First-principles data

Calculations on the yttrium aluminum oxide YAlO3 (R-3c, rhombohedral) with HSE06@PBE yield a calculated band gap of 6.98 eV.

With optB88-vdW, we obtain for a two-dimensional crystal of ordered WSe1.5S0.5 a calculated band gap of 1.59 eV.

With rev-vdW-DF2, we obtain for ordered Ge0.75Sn0.25Se0.875Te0.125 (Pm, monoclinic) a calculated band gap of 0.31 eV.

With DFT (PBEsol), we obtain for the barium yttrium oxide Ba3Y2O6 (I4/mmm, tetragonal) a calculated band gap of 2.68 eV.

With PBE0, we obtain for TlAlSb2 (P-4m2) (+1.5% shear strain between [100] and [001]) (remark: doubtful: the k-mesh, or the interpolation on it, may be too coarse) a calculated band gap of 0.91 eV.

With optB88-vdW, we obtain for WReSe4 (P21/m) (at 6 GPa) a calculated band gap of 0.00 eV.

With DFT-LDA, we obtain for Sc2GaAlSe6 (R3) a calculated band gap of 0.74 eV.

With DFT (PBEsol), we obtain for ordered LiTa0.5Nb0.5O3 (R3, rhombohedral) (+1.5% isotropic strain within the (10-10) plane) a calculated band gap of 4.04 eV.

Calculations on otavite (CdCO3) with DFT (PBEsol) yield a calculated band gap of 2.77 eV.

Calculations on the platinum palladium silicide PtPdSi2 (Pmn2_1, orthorhombic) (-3% isotropic strain within the (001) plane) with DFT-LDA yield a calculated band gap of 0.00 eV.

With DFT (PBE), we obtain for zincblende CdSe a calculated band gap of 0.49 eV. Measurements on it find a band gap of 1.67 eV (zincblende).

Calculations on zincblende InSb (F-43m, cubic) with HSE06 hybrid DFT yield a calculated band gap of 0.29 eV. In experiments on it, the band gap is 0.17 eV (sphalerite, 300 K, direct).

Calculations on AlSbP2Br2 (P2/m) (at 1 GPa) with PBE+D3(BJ) yield a calculated band gap of 0.00 eV.

With HSE03, we obtain for the scandium silver oxide ScAgO2 (P6_3/mmc, hexagonal) a calculated band gap of 3.29 eV. Measurements on ScAgO2 (R-3m) find an optical gap of 3.8 eV (powder, diffuse reflectance).

Calculations on ordered Zr0.25Ti0.75O2 (P-4m2, tetragonal) (-1.5% strain applied along the [001] axis) with DFT (PBE) yield a calculated band gap of 2.02 eV.

With DFT (PBE), we obtain for MoRuGe2Si2 (Amm2, orthorhombic) a calculated band gap of 0.00 eV.

Calculations on the lithium manganese vanadium oxide Li2MnV3O8 (P6_3mc, hexagonal) with r2SCAN meta-GGA yield a calculated band gap of 0.22 eV.

Calculations on ordered W0.5Mo0.5O3 (Pm, monoclinic) ([100], [010] shear strain component = +0.75%) with HSE06@PBE yield a calculated band gap of 2.96 eV.

With r2SCAN meta-GGA, we obtain for Ti3Cu2Al2 (I4mm) (-4.5% biaxial strain in the (001) plane, other dimensions held) a calculated band gap of 0.00 eV.

Calculations on the indium gallium aluminum arsenide InGa4AlAs6 (P3m1, trigonal) with DFT (PBE) yield a calculated band gap of 0.00 eV.

With HSE06 hybrid DFT, we obtain for ordered Zr0.5Ti0.5PdSn (P-4m2, tetragonal) a calculated band gap of 0.75 eV.

Calculations on BaAl2ZrO6 (R32) (at 6 GPa) with DFT (PBEsol) yield a calculated band gap of 3.10 eV.

Calculations on Sr2InPO6 (P4/mmm) with HSE06 hybrid DFT yield a calculated band gap of 1.57 eV.

Calculations on the bismuth manganese iron oxide Bi2MnFeO6 (R3, rhombohedral) (+1.5% isotropic strain within the (0001) plane) with DFT-LDA yield a calculated band gap of 0.00 eV.